First-principles data

We ran linear response in r2SCAN on cubic Be2Al (Fd-3m) (spin-orbit: if heavy) and found that its electron-phonon coupling λ is 0.61.
We ran r2SCAN meta-GGA on orthorhombic CoNiPt (Ama2) and found that its theoretical band gap is 0.00 eV.
When tetragonal Ba3Bi2O6 (I4/mmm) is calculated with Meep, on r2SCAN with the gap of HSE06, the wire-grid extinction ratio at 248 nm is 17.3 dB and the wire-grid transmittance at 248 nm is 55 %.
We ran r2SCAN meta-GGA on trigonal CaMgAlCN (P3m1) and found that its volume is 13.0 Å³/atom.
When AlN (Pnnm) (wavelength: 170, thickness: 2000, diameter: 80, bias: 5, gap: HSE06, bands: semilocal) is calculated with a photodiode's simulation (drift-diffusion, with HSE06's gap and AMSET on r2SCAN's bands), the quantum efficiency at 170 nm is 100 %.
When CuAu-ordered copper aluminium diselenide is calculated with r2SCAN meta-GGA, the highest zone-centre line's slope with pressure is 5.09 cm⁻¹ per GPa, the highest zone-centre line's Grüneisen parameter is 0.95, the highest Raman-active line's slope with pressure is 5.09 cm⁻¹ per GPa, the least Grüneisen parameter of a zone-centre line above 50 cm⁻¹ is -1.22, the bulk modulus under hydrostatic pressure is 73 GPa and the highest vibration at Γ, without the longitudinal shift is 390 cm⁻¹.
We ran r2SCAN+rVV10 on monoclinic KGaTe2 (C2/c) and found that its shear modulus is 5 GPa and its Young's modulus is 14 GPa.
When the (111) surface of TeSe2O6 (Pa-3) is calculated with r2SCAN+rVV10, the surface energy is 0.08 J/m2.
We ran r2SCAN meta-GGA on orthorhombic sodium aluminum iodide (Pnna) and found that its density is 3.60 g/cm³ and its cohesive energy is 2.64 eV/atom.
We ran r2SCAN meta-GGA on orthorhombic PdPtS2 (Pmna) and found that its volume is 18.8 Å³/atom.
When the triclinic Ga3N2O2F11(001) surface (P-1) is calculated with r2SCAN+rVV10, the surface energy is 0.14 J/m2.
When triclinic Ga2Al3SeI9 (P1) is calculated with Meep, on r2SCAN with the gap of HSE06, the wire-grid extinction ratio at 193 nm is 49.3 dB and the wire-grid transmittance at 193 nm is 27 %.
When trigonal Mg2AsI3Br4 (P-3) is calculated with HSE06 hybrid DFT, the magnetic moment is 0.00 μB/atom.
We ran r2SCAN meta-GGA on hexagonal Li2IrSi3 (P6_3/mmc) and found that its formation energy is -0.51 eV/atom.
We ran r2SCAN meta-GGA on the tetragonal Li2PdSi(113) surface (P4_2/mmc) and found that its surface energy is 0.88 J/m2.
When triclinic LiAgTe6 (P1) is calculated with HSE06 hybrid DFT, the theoretical band gap is 0.33 eV.
We ran r2SCAN+U on FeTi6SbO16 (Pmmm) and found that its largest atomic moment is 4.01 μB, its magnetisation is 0.00 T and its lead of parallel spins over the best other order is -9 meV per magnetic atom.
When triclinic Cu2CdP8 (P1) is calculated with perturbation theory (r2SCAN), the electronic permittivity, as AMSET was given it is 12.5.
When tetragonal CdMn3In8O16 (P-4m2) is calculated with r2SCAN+U (remark: the magnetic order is undecided), the magnetic moment is 0.18 μB/atom.
We ran r2SCAN meta-GGA on hexagonal ZrRuSi (P-62m) and found that its volume is 15.9 Å³/atom. In the lab, it shows a volume of 15.78 Å³/atom (diffraction).
When cubic Au3Sn2Si3P6 (I-43m) is calculated with r2SCAN meta-GGA, the density is 6.61 g/cm³, the energy above competing phases is 6 meV/atom and the cohesive energy is 3.82 eV/atom.
We ran r2SCAN meta-GGA on orthorhombic LaPtRh2O6 (Cmmm) and found that its volume is 12.3 Å³/atom.
We ran r2SCAN meta-GGA on cubic Cu9Zn2Si2 (I-43m) and found that its formation energy is -0.03 eV/atom.
We ran r2SCAN+rVV10 on orthorhombic HgAsP (C222_1) (temperature: 300) and found that its lattice thermal conductivity in its best direction at 300 K by the Boltzmann equation in r2SCAN is 1.49 W/(m K), its mean lattice thermal conductivity with one isotope of each element at 300 K by the Boltzmann equation in r2SCAN is 1.32 W/(m K), its share of the heat-carrying phonons' scattering that is by four-phonon collisions at 300 K by the Boltzmann equation in r2SCAN is 19.4 %, its free path beyond which half of the heat is carried at 300 K by the Boltzmann equation in r2SCAN is 25.5 nm, its lattice thermal conductivity along a at 300 K by the Boltzmann equation in r2SCAN is 1.26 W/(m K) and its lattice thermal conductivity along b at 300 K by the Boltzmann equation in r2SCAN is 1.20 W/(m K).